First-principles data

SevenNet-l3i5+D3(BJ) (machine-learned potential) predicts that cadmium fluoride (CdF2) (Pnma) (+1% biaxial strain in the (010) plane) has a mean atomic volume of 12.6 A^3/atom. In experiments on unstrained CdF2 (Fm-3m), the volume is 13.03 Å³/atom (diffraction). rVV10 gives C9H9NO2 (P-1) a mean atomic volume of 8.8 A^3/atom. As measured, it has a volume of 9.20 Å³/atom (150 K, diffraction). DFT-LDA predicts that Co5Ir (P4/mmm) (-1.5% biaxial strain in the (001) plane) has a magnetic moment per atom of 1.16 μB per atom. PET-OMat-S (machine-learned potential) predicts that MoSiZr (P-62m) (remark: without LO-TO splitting) has a highest Γ-point phonon frequency of 397 1/cm. r2SCAN+rVV10 predicts that YZrN2 (P4/mmm) has a mean atomic volume of 13.1 A^3/atom. GGA-PBEsol predicts that PbHfO3 (P63/mmc) (remark: doubtful) has an orientationally averaged effective hole mass (harmonic average) of 0.622 mₑ. WC predicts that D019 InTi3 (+1% biaxial strain in the (0001) plane) has a density of electronic states g(E) within roughly 0.2 eV on either side of the Fermi level of 1.021 states/eV per atom. optB86b-vdW predicts that carbon dioxide (CO2) (Cmce) (at 1 GPa) (remark: without LO-TO splitting) has a highest Γ-point phonon frequency of 2353 1/cm. As measured, CO2 (alpha-CO2 (cubic), Pa-3) has a highest zone-centre phonon of 2344 cm⁻¹ (film, 65 K, infrared transmission spectroscopy). PET-OMat-S (machine-learned potential) predicts that AuZn5 (P-62m) has a lowest optical phonon frequency at Γ (imaginary shown as negative) of 53.00 1/cm. rSCAN gives Ir3Ge7-type molybdenum antimonide a density of electronic states g(E) within roughly 0.4 eV on either side of the Fermi level of 0.817 states/eV per atom. r²SCAN predicts that C6Si2Ta3Zr (P3m1) has a mean atomic volume of 13.3 A^3/atom. r2SCAN+rVV10 gives I3OW (C2/m) a ρ of 6.465 g cm⁻³, a mean nearest-neighbor separation of 2.380 Å, a cell parameter a of 14.35 Å, a cell length b of 3.794 Å, a c lattice constant of 12.37 Å and an interaxial angle β in the conventional cell of 117.6 deg.